DFT results

| crystal | symmetry | theory | volume [Å³ per atom] | experimental value |
|---|---|---|---|---|
| Na3SbTe3 | P2_13, no. 198 | r²SCAN+rVV10 | 30.9 | - |
| Tl2Ge7S8 | P2_1/c, no. 14 | vdW-DF3-opt2 | 22.5 | - |
| GdAgHg7Cd3Te4Se8 | P1 | r²SCAN+rVV10 | 31.0 | - |
| NaFe6Co8Sb2 (sodium iron cobalt antimonide) | P4/mmm, no. 123 | r2SCAN meta-GGA | 14.2 | - |
| Ag13Sb12O37 | R3, no. 146 | r2SCAN meta-GGA | 13.5 | - |
| CuSi2O4(OH) | P-1 | r²SCAN+U+rVV10 | 12.2 | - |
| Ti2CN | P6_3/mmc, no. 194 | r2SCAN meta-GGA | 10.0 | - |
| CsTaWN4 (cesium tantalum tungsten nitride) | P-3, no. 147 | r²SCAN+rVV10 | 19.9 | - |
| BiPtTe (bismuth platinum telluride) | P3m1, no. 156 | r2SCAN meta-GGA | 26.6 | - |
| Cs2HgSnSe4 (cesium mercury tin selenide) | P2/c, no. 13 | r²SCAN+rVV10 | 36.2 | - |
| NiGaSn intermetallic | P4/nmm, no. 129 | r2SCAN meta-GGA | 17.4 | - |
| CsGe2Ta8Te8 | P422, no. 89 | r²SCAN+rVV10 | 27.6 | - |
| NbReB2 (niobium rhenium boride) | Amm2, no. 38 | r2SCAN meta-GGA | 10.6 | - |
| Ca4Lu2O7 (calcium lutetium oxide) | R-3m, no. 166 | r2SCAN meta-GGA | 13.5 | - |
| SrZnSb2 (strontium zinc antimonide) | Pnma, no. 62 | r²SCAN+rVV10 | 27.6 | volume = 28.08 Å³/atom (diffraction) |
| Lu2TiTa2Si4 (lutetium titanium tantalum silicide) | P4_12_12, no. 92 | r2SCAN meta-GGA | 17.1 | - |
| calcium phosphide | Ia-3, no. 206 | r2SCAN meta-GGA | 30.1 | - |
| GdMgBO4 | P21/c | r2SCAN meta-GGA | 11.2 | - |
| Ti25W5N29 | P4/m | r2SCAN meta-GGA | 9.7 | - |
| Na2ThOs4Si2P2 | P4/nmm, no. 129 | r2SCAN meta-GGA | 17.8 | - |
| Mg7HgCd16Zn8O32 | C2/m, no. 12 | r²SCANh | 11.3 | - |
| Mg6CdZnO8 (magnesium cadmium zinc oxide) | Fm-3m, no. 225 | HSE06 hybrid DFT | 9.9 | - |
| FeCoB2 | Pmc21 | r2SCAN meta-GGA | 7.8 | - |
| Cu2FeInSe4 (copper iron indium selenide) | I-42m, no. 121 | r²SCAN+rVV10 | 22.5 | - |